First-principles data

formula & symmetry & system & functional & atomic volume [Å^3/atom] & experiment \\
\hline
Ru3Co & Imm2 & - & r2SCAN & 12.9 & - \\
Ag2Zn5Al & Pbam, #55 & under biaxial strain of +2% in the (010) plane & r2SCAN & 15.5 & - \\
Au9Zn2 & C2/m, #12 & - & MACE-MPA-0 (machine-learned potential) & 17.5 & - \\
TaMn2Ga & P4/mmm, #123 & under biaxial strain of +3.6% in the (001) plane & LDA & 13.1 & - \\
Ar & Im-3m, #229 & P = 2 GPa & optB86b-vdW & 29.2 & - \\
Rb2KHoF6 & I4/m, #87 & - & PBEsol & 19.5 & - \\
SnGe2SeTe2 & Cm, #8 & ε_[010] = +1.5%, uniaxial & r2SCAN & 28.5 & - \\
Mn5Si3 & P63/mcm, #193 & under biaxial strain of +1% in the (0001) plane & r2SCAN & 11.1 & unstrained Mn5Si3 (P63/mcm): volume 12.38 Å³/atom (diffraction) \\
IrCuS4 & P2/m, #10 & - & PBEsol & 17.0 & - \\
MnNbS4 & P2/m, #10 & - & r2SCAN+D3(BJ) & 19.7 & - \\
Rb3RhH6 & Fm-3m, #225 & P = 1.5 GPa & PET-MAD-S 1.6 (machine-learned potential) & 15.5 & - \\
Fe4Ti3Si & Im-3m, #229 & P = 10 GPa & PET-OMat-S (machine-learned potential) & 11.7 & - \\
In2Se & Fmm2, #42 & - & r2SCAN & 28.7 & - \\
Co6GaAl5 & Cmmm, #65 & under biaxial strain of -0.5% in the (001) plane & HSE06 & 11.1 & - \\
ZrB12 & Fm-3m, #225 & under biaxial strain of +1.2% in the (111) plane & CHGNet 0.3.0 (machine-learned potential) & 7.9 & unstrained ZrB12 (Fm-3m): volume 7.82 Å³/atom (293 K, diffraction) \\
Y5Ti3N8 & R-3m, #166 & - & HSE06 & 12.3 & - \\